Calculated properties

r2SCAN run on Ca3WO6 [P21/c], (010) surface finished: γ_surf = 1.1 J/m2
r2SCAN run on skutterudite LaRu4As12(100) slab finished: γ_surf = 1.1 J/m2
r²SCAN+U run on Ba7Cu24SnO32 [Fmm2] finished: bulk modulus B_0 = 76 GPa
r2SCAN run on chalcopyrite-type zinc tin antimonide finished: bulk modulus B_0 = 48 GPa; vs observed: bulk modulus 52.6 GPa (polycrystal, from pulse-echo speeds of sound extrapolated to zero porosity)
r2SCAN run on Fe3Co3Si2 [R3m] finished: density = 7.66 g/cc, decomposition energy (negative if stable) = -2 meV per atom, cohesive energy (E_coh) = 5.07 eV/atom, N(E_F) = 0.18 per eV per atom
HSE06 run on Pb16Zr12Ti3OsO48 [P1] finished: calculated E_gap = 1.8 eV
r2SCAN run on Tb2TiAl9 [P4/mmm], (113) surface finished: electron work function = 4.1 eV
r2SCAN run on thortveitite-type scandium pyrogermanate finished: density = 4.19 g/cc, decomposition energy (negative if stable) = 17 meV per atom, cohesive energy (E_coh) = 5.97 eV/atom
r²SCAN+rVV10 run on K3SbS3 [P213] finished: net spin moment = 0.0 μB/atom
r2SCAN run on NaCdAsO4 [Pnma] finished: volume per atom = 14 Å³ per atom; vs observed: volume 13.66 Å³/atom (293 K, diffraction)
r2SCAN run on Ba2Zn3F10 [C2/m] finished: bulk modulus B_0 = 77 GPa
r2SCAN run on CaAu4Sn12(310) slab [Im-3] finished: γ_surf = 0.6 J/m2
r²SCANh run on CaLaFeMoO6 [Pc] finished: calculated E_gap = 0.9 eV
the study of doping limits (r²SCAN, against HSE06's band edges) run on Nd3ErO6 [R-3] finished: depth of the n-type pinning level below the bottom of the conduction band = 0.10 eV, p-type pinning energy relative to the VBM = 0.63 eV
r2SCAN run on TiNiRh2 [P4/mmm] finished: bulk modulus B_0 = 230 GPa
r2SCAN run on Er2Al(112) slab [Pnma] finished: γ_surf = 1.3 J/m2
r2SCAN run on Ni8GeSi7 [P-1], interstitial Ne atom (remark: with the framework broken) finished: binding energy of a single interstitial Ne atom = -5.53 eV
r2SCAN run on hollandite-type KAlTi3O8 [Cm] finished: formation enthalpy = -3.2 eV/atom
r²SCAN+U run on Y3U2O10 [C2/m] finished: formation enthalpy = -3.8 eV/atom
r²SCAN+U run on Ti3O5 [C2/m] (remark: the crystal is unstable) finished: reaction energy for O2 evolution = 7.66 eV per molecule
r2SCAN run on NdRh2P2 [P4/nmm] finished: formation enthalpy = -1.2 eV/atom
B3LYP run on HgZn15Ga8O16N8 [P1] finished: formation enthalpy = -1.2 eV/atom
r²SCAN, against HSE06's band edges run on Cu2Al2Se3S [C2], interstitial Br atom finished: donor CTL below the CB minimum = 1.70 eV, acceptor ionisation energy (E_A − E_V) = 1.54 eV, ionisation energy of the defect's deepest level with respect to the closer band edge = 0.92 eV
the Wannier-Mott model (on r²SCAN's masses and permittivity) run on Bi2TeO6 [Cmce] (remark: by the Wannier-Mott model) finished: calculated electron–hole binding energy counted in the optical gap E_opt = 0.22 eV